DFT results

| Formula | Space group | System | Method | Remark | Result | expt. |
|---|---|---|---|---|---|---|
| Ba₁₁Ca₆MgB₁₂N₂₄ (2 0 1̄) surface | #8 | - | r2SCAN+rVV10 | - | surface energy γ 0.97 J/m^2 | - |
| Rh₃CuGa₂ | #164 | neutral copper vacancy defect, Cu-rich | DFT (r2SCAN) | - | formation enthalpy 1.10 eV | - |
| Ca₂₀PbHgSn₆As₆Se₁₈ | #162 | - | r2SCAN+rVV10 | - | compression modulus 40 GPa | - |
| CuIn₁₁W₁₂O₄₈ | #69 | - | r2SCAN+U | the magnetic order is undecided | maximum local magnetic moment 0.45 μB; magnetisation μ0M 0.13 T; lowest energy among non-FM spin configurations, referenced to FM -1 meV per magnetic atom | - |
| ZnNiP₂S₆ | #14 | - | hybrid DFT (HSE06) | - | calculated smallest direct gap 2.82 eV | - |
| delta-LiV₂O₅ | - | - | DFT (r2SCAN) | - | average volume per atom 12.4 Å3/atom | volume = 12.53 Å³/atom (diffraction) |
| Li₂In | #164 | - | DFT (r2SCAN) | - | average volume per atom 18.8 Å3/atom | - |
| GdTiNbO₆ | #33 | - | DFT (r2SCAN) | - | signed distance to the hull of all other phases (positive above) 4 meV atom⁻¹ | - |
| Pt₂In₃ | #164 | face: (1 1 0) | RPBE | on (11−20) | PZC (RPBE) -0.54 V; areal double-layer capacitance Cdl from DFT-RPBE 17.4 μF/cm² | - |
| ZrAuIn | #216 | - | DFT (LDA) | - | shear elastic modulus 57 GPa; Young's modulus (Y) 150 GPa | - |
| Ca₂ZnGeO₅ | #62 | - | DFT (r2SCAN) | - | shear elastic modulus 62 GPa; Young's modulus (Y) 162 GPa | - |
| ScI | #129 | - | r2SCAN+rVV10 | - | density ρ 4.96 g/cc; crystal binding energy relative to isolated atoms 3.72 eV atom⁻¹ | - |
| Be₃N₄Te | #121 | - | DFT (r2SCAN) | - | compression modulus 186 GPa | - |
| ScAl₃O₆ | #146 | - | hybrid DFT (HSE06) | - | calculated electronic band gap 7.19 eV | - |
| Ba₃PtN | #63 | - | DFT (r2SCAN) | - | net magnetization 0.00 μ_B/atom | - |
| TiV₂Tc₂ (1 1 0) surface | #139 | - | DFT (r2SCAN) | - | surface energy γ 2.88 J/m^2 | - |
| Hf₃Ti₃C₂N₃ | #8 | - | DFT (r2SCAN) | - | compression modulus 221 GPa | - |
| Cu₂₄Al₇Pb | #225 | - | DFT (r2SCAN) | - | formation energy from the elements -0.11 eV atom⁻¹ | - |
| Cs₂In₂SiSe₆ (1 0 0) surface | #140 | - | r2SCAN+rVV10 | - | surface energy γ 0.21 J/m^2 | - |
| NaSnN | P4/nmm | - | DFT (r2SCAN) | - | calculated electronic band gap 0.00 eV | - |
| MoBe₁₂ | #139 | - | DFT (r2SCAN) | - | shear elastic modulus 164 GPa; Young's modulus (Y) 357 GPa | MoBe12 (phase not stated): Young's modulus = 103 GPa (1533 K) |
| MgCdSi₂As₄ | #82 | - | r2SCAN+rVV10 | - | average volume per atom 23.4 Å3/atom | - |
| CdZr3Se3S4 | R-3 | - | r2SCAN+rVV10 | - | formation energy from the elements -1.49 eV atom⁻¹ | - |
| MgInGaTe₄ | #82 | - | r2SCAN+rVV10 | - | compression modulus 30 GPa | - |
| LaPt₂Ga₄ | #139 | - | r2SCAN+rVV10 | - | density ρ 9.40 g/cc; signed distance to the hull of all other phases (positive above) 197 meV atom⁻¹; crystal binding energy relative to isolated atoms 4.78 eV atom⁻¹; DOS at the Fermi level 0.39 per eV per atom | - |
| Li₂Ni₂Ga₃ | #65 | - | DFT (r2SCAN) | - | density ρ 6.24 g/cc; signed distance to the hull of all other phases (positive above) 108 meV atom⁻¹; crystal binding energy relative to isolated atoms 3.28 eV atom⁻¹; DOS at the Fermi level 0.25 per eV per atom | - |
| Gd₁₆VSi₇O₄₀ | #1 | - | hybrid DFT (HSE06) | - | calculated electronic band gap 3.06 eV | - |
| ordered Ta₀.₅Nb₀.₅C | #166 | - | DFT (r2SCAN) | - | shear elastic modulus 224 GPa; Young's modulus (Y) 546 GPa | - |
| Na2InGaGe4N8 | P-4 | (102) surface | band alignment in G0W0 (on r2SCAN's bands) | - | G0W0 ionization potential 6.73 eV; depth of the G0W0 quasiparticle conduction band edge below the vacuum level 3.76 eV; CBM energy above the H⁺/H₂ redox level at pH 7 (G₀W₀) 0.27 eV; G0W0 driving force for oxygen evolution at pH 7 1.47 eV; lower of the G0W0 driving forces for HER and OER on the most stable facet at pH 7 0.27 eV | - |
| HfS3 | P21/m | - | r2SCAN+rVV10 | - | density ρ 5.58 g/cc; signed distance to the hull of all other phases (positive above) -39 meV atom⁻¹; crystal binding energy relative to isolated atoms 5.37 eV atom⁻¹ | density = 5.7 g/cm³ |
| ordered CaTe₀.₂₅S₀.₇₅ (1 0 1) surface | #12 | - | r2SCAN+rVV10 | - | surface energy γ 0.54 J/m^2 | - |
| ordered PtIn₀.₅Ga₀.₅ | #59 | - | DFT (r2SCAN) | - | formation energy from the elements -0.68 eV atom⁻¹ | - |